Task: estimate the HSE06 result for the (010) face of Al4GaP4As (Cm, no. 8) (7.8 Å film).
Answer: mean distance to the nearest neighbour 2.340 Å, distance between the film's outermost nuclei 6.460 Å and shortest distance between two atoms 2.314 Å

Q: What does HSE06 give for the (110) face of Zn5Pd4Zr (P4/mmm, no. 123) (6.5 Å film) (remark: doubtful)?
A: The density of states within about 0.2 eV of the Fermi level is 0.282 states/eV per atom.

Q: What does r2SCAN+rVV10 give for a neutral Sr vacancy (site 2 of 3) in Sr3Mn2FeO9 (P3m1) (45-atom cell)?
A: The density of states within about 0.4 eV of the Fermi level is 0.237 states/eV per atom, the spin polarisation near the Fermi level is 25.02 %, the net spin moment of the cell is 10.06 μB and the largest spin moment on one atom is 2.694 μB.

Q: What does r2SCAN give for the H_{O} defect in alpha-AlAgO2 (1 in 14)?
A: The lattice constant a is 2.884 Å, the lattice constant c is 18.70 Å, the mean distance from the doped site to its 4 nearest neighbours is 2.140 Å and the change in volume per atom is 1.996 %.

Q: What does PBEsol give for the (100) face of GaPtNb6 (I4/mmm, no. 139) (9.5 Å film)?
A: The surface energy is 2.2 J/m2.

Q: What does SevenNet-l3i5 (machine-learned potential) give for Ga3AlN4 (R3m)?
A: The volume is 11 Å³/atom.

Task: estimate the r2SCAN result for the Cd_{Ga} defect (site 3 of 3) in Al5Ga3P5As3 (Cm, no. 8) (1 in 6).
Answer: substitution energy 1.5 eV

Q: What does r2SCAN give for VTiO4 (P212121, no. 19)?
A: The net magnetic moment is 0.2 μB/atom.

Q: What does HSE12s give for a slab model of the (10-11) surface of SnAg6Mg8 (about 13 Å thick (on the ordered crystal's own axes), with Li for the outermost Ag)?
A: The work function is 3.5 eV.

Task: estimate the r2SCAN+D3(BJ) result for an atomically thin sheet of SnZrS2Se2 (Cm, no. 8) (1 layer).
Answer: formation energy -1.0 eV/atom

Task: estimate the r2SCAN+D3(BJ) result for an atomically thin sheet of SnHf2S6 (P-31m, no. 162) (2 layers).
Answer: mean electron effective mass 0.38 m_e

Q: What does HSE06 give for S substituting for O in cubic antiperovskite Ca3GeO (Pm-3m) (1 in 8)?
A: The calculated widest gap near the Fermi level is 0.535 eV and the calculated gap between filled and empty levels is 0.535 eV.
In the lab, Ca3GeO (Imma) shows an optical gap of 0.8 eV (from a Tauc plot for a direct gap, at room temperature, by diffuse reflectance, on a pressed powder).

Q: What does SCAN0 give for Mg substituting for Ti in LiNbO3-type ZnTiO3 (R3c) (12.5% Mg)?
A: The calculated widest gap near the Fermi level is 4.093 eV, the net spin moment of the cell is 2 μB and the largest spin moment on one atom is 0.182 μB.
Measurements on undoped ZnTiO3 (R-3) find a band gap of 3.1 eV.

Task: estimate the LDA result for the V_{S}^{×} defect in Sn2Mn3S2 (R-3m, no. 166) (28-atom cell) (remark: doubtful: the moment doesn't fit the electron count, so bands are partly filled on this k-mesh).
Answer: net spin moment of the cell 20.77 μB and largest spin moment on one atom 2.041 μB

Task: estimate the HSE06 result for the Rb_{Ba} defect (site 2 of 2) in TiZr2Ba3O9 (P-3m1, no. 164) (1 in 9) (remark: doubtful).
Answer: net spin moment of the cell 0.985 μB

Task: estimate the HSE06 result for the Na_{K} defect in rock-salt KBr (1 in 16).
Answer: substitution energy 0.5 eV

Q: What does r2SCAN give for the (0001) face of Co3V (R-3m, no. 166) (8.0 Å film) (remark: doubtful)?
A: The density of states within about 0.2 eV of the Fermi level is 0.634 states/eV per atom, the spin polarisation near the Fermi level is -78.05 % and the largest spin moment on one atom is 1.789 μB.

Task: estimate the r2SCAN result for the Sb_{Te} defect (site 3 of 3) in Mo2W2S5Te3 (P3m1, no. 156) (1 in 9) (remark: doubtful).
Answer: net spin moment of the cell 0.250 μB and largest spin moment on one atom 0.040 μB

Task: estimate the r2SCAN result for the Nb_{Mg} defect in rock-salt MgSe (1 in 16).
Answer: net spin moment of the cell 2.999 μB and largest spin moment on one atom 2.048 μB

Task: estimate the HSE06 result for the V_{Rh}^{×} defect in RhTi2C (R-3m, no. 166) (28-atom cell, from the pure elements) (remark: doubtful: it includes the strain energy of another functional's geometry).
Answer: formation energy 2.7 eV

Task: estimate the r2SCAN+rVV10+SOC result for a neutral Ga-on-Sc antisite in LaScNi2Ga2 (P-3m1) (24-atom cell).
Answer: density of states within about 0.4 eV of the Fermi level 0.658 states/eV per atom

Task: estimate the MVS result for the (11-20) face of Y3Sb2S (P-3m1, no. 164) (12.5 Å film).
Answer: density of states within about 0.2 eV of the Fermi level 0.325 states/eV per atom

Task: estimate the HSE06 result for the (11-20) face of Bi2AcLi3 (P-3m1, no. 164) (7.1 Å film).
Answer: surface energy 0.7 J/m2

Task: estimate the PBEsol result for the (10-10) face of AlGa3Ag (P63mc, no. 186) (5.1 Å film).
Answer: work function 4.2 eV

Q: What does r2SCAN give for the V_{Ga}^{×} defect in GaBa (I4/mmm, no. 139) (64-atom cell) (remark: doubtful: the cells may differ in a second way, such as a distortion that only some of them made, so their differences needn't come from the stated change)?
A: The largest shift of a host atom is 0.246 Å.

Task: estimate the WC result for a slab model of the (110) surface of GaZnSc2 (about 9 Å thick, with In for the outermost Ga).
Answer: density of states within about 0.2 eV of the Fermi level 0.907 states/eV per atom

Task: estimate the r2SCAN+SOC result for the Zn_{Ge}^{×} defect in SnZn2Ru4Ge (P4/mmm, no. 123) (32-atom cell).
Answer: density of states within about 0.4 eV of the Fermi level 0.941 states/eV per atom

Q: What does PBEsol give for the (11-20) face of V2S3 (R-3c, no. 167) (5.6 Å film)?
A: The work function is 5.0 eV.

Task: estimate the HSEsol result for the (010) face of Sn2Au2Sr (P21/m, no. 11) (9.2 Å film).
Answer: work function 4.0 eV

Q: What does HSE06 give for the I_{Cl} defect in Sr2CN2ClBr (Cm, no. 8) (1 in 6)?
A: The calculated widest gap near the Fermi level is 5.187 eV and the calculated gap between filled and empty levels is 5.187 eV.

Task: estimate the r2SCAN+SOC result for the Sc_{i}^{×} defect in ScY2LaP4 (P2/m, no. 10) (32-atom cell, from the pure elements).
Answer: formation energy 1.7 eV

Task: estimate the HSE06 result for a neutral Rh vacancy (12-fold site) in Y3Rh9Sn3Si2 (P-62m) (34-atom cell, from the pure elements) (remark: doubtful: it includes the strain energy of another functional's geometry).
Answer: formation energy 2.8 eV